Calculated properties

| formula | symmetry | case | expt. | theory | remark | result |
|---|---|---|---|---|---|---|
| Rb3TaO8 | I-42m | on the lattice of Cs3TaO8 | - | HSE06@PBE | - | computed band gap 5.31 eV |
| ordered Al1.5Ga1.5N2As | P3m1 | +2.4% biaxial strain in the (0001) plane | - | DFT-PBEsol | - | density of states within about 0.4 eV of the Fermi level 0.109 states/eV per atom; energy relative to the unstrained cell 10.19 meV/atom; mean in-plane stress, positive in tension 4.950 GPa |
| ScAuSi | P-6m2 | -1.5% biaxial strain in the (0001) plane | unstrained ScAuSi (P-6m2): volume 17.42 Å³/atom (diffraction) | DFT-PBEsol | - | volume 17.0 Å³/atom |
| ordered PbZr0.5Ti0.5O3 | P4mm | - | - | DFT-PBE | - | volume 14.3 Å³/atom |
| Ge5Si9 | Imm2 | +1.12% shear strain between [100] and [001] | - | DFT-PBEsol | - | energy relative to the unstrained cell 0.569 meV/atom; shear stress 0.779 GPa |
| dimolybdenum nitride (Mo2N) | I41/amd | +2.4% biaxial strain in the (001) plane | unstrained Mo2N (β, tetragonal, I41/amd): a = 4.204 Å, density 9.3 g/cm³ | DFT-PBEsol | - | lattice constant a 4.317 Å; lattice constant c 7.762 Å; density 9.454 g/cm³; mean distance to the nearest neighbour 2.053 Å; shortest distance from Mo to its first shell of neighbours 2.053 Å; longest distance from Mo to its first shell of neighbours 2.161 Å |
| Hf2W2NbN5 | Cm | - | - | DFT-PBEsol | - | density of states within about 0.2 eV of the Fermi level 0.299 states/eV per atom |
| α-SnO | P4/nmm | +1% biaxial strain in the (001) plane | unstrained SnO (P4/nmm): volume 17.48 Å³/atom (diffraction) | DFT (LDA) | - | volume 16.7 Å³/atom |
| GeSb2Se2Te2 | - | isolated sheet | - | DFT-PBEsol | - | mean distance to the nearest neighbour 2.839 Å; height between the outermost atoms 10.61 Å; lattice constant a 4.053 Å; mean distance from the Sb site to its 6 nearest neighbours 2.995 Å |
| ordered Ga0.5Al0.5Sb | Cm | +1.6% uniaxial strain along [001], other dimensions held | - | DFT-PBE | - | hole mass (harmonic mean over directions) 0.121 m_e |
| Hg3Sb | Pmmm | at 8 GPa | - | DFT-PBE | - | density of states within about 0.2 eV of the Fermi level 0.430 states/eV per atom; mean Fermi velocity 9.542 10⁵ m/s |
| K3ScCl6 | Fm-3m | - | - | DFT-PBEsol | doubtful | mean electron effective mass 2.18 m_e |
| MnGaAlSe4 | - | sheet | - | DFT-PBEsol | doubtful | work function 3.86 eV |
| Li8TiO6 | R-3 | - | - | DFT (LDA) | - | hole mass (harmonic mean over directions) 1.166 m_e |
| NbRu3O8 | Cmmm | - | - | SCAN | - | density of states within about 0.4 eV of the Fermi level 0.501 states/eV per atom |
| PdNiS2 | Pmm2 | - | - | DFT-PBEsol | - | formation energy -0.39 eV/atom |